With DFT (r2SCAN), we obtain for γ-TiAl a density of states within about 0.2 eV of the Fermi level of 0.795 states/eV per atom, a mean Fermi velocity of 4.096 10⁵ m/s, a shear modulus (Hill average) of 78.73 GPa, a Young's modulus (Hill average) of 194.1 GPa, an elastic constant C11 of 213.3 GPa and an elastic constant C12 of 63.69 GPa. When TiAl (γ, P4/mmm) is measured, the shear modulus is 70.1 GPa and the Young's modulus is 170 GPa (298 K, approximate).
Calculations on hexagonal SrAg5 [P6/mmm] with PET-OMAD-S (machine-learned potential) yield a volume of 20.8 Å³ per atom. When it is measured, the volume is 21.47 Å³/atom (diffraction).
With DFT (PBEsol), we obtain for rhombohedral GaScN2 [R3m] a density of 4.618 g/cm³, a mean distance to the nearest neighbour of 1.988 Å, a lattice constant a of 3.305 Å, a lattice constant c of 16.27 Å and a mean distance from the Sc site to its 4 nearest neighbours of 2.062 Å.
Calculations on tetragonal Zr2NbCN2 [I4mm] with SevenNet-l3i5 (machine-learned potential) yield a shear modulus (Hill average) of 123.1 GPa, a Young's modulus (Hill average) of 318.2 GPa, an elastic constant C11 of 411.1 GPa, an elastic constant C12 of 213.3 GPa, an elastic constant C13 of 142.6 GPa and an elastic constant C33 of 480.3 GPa.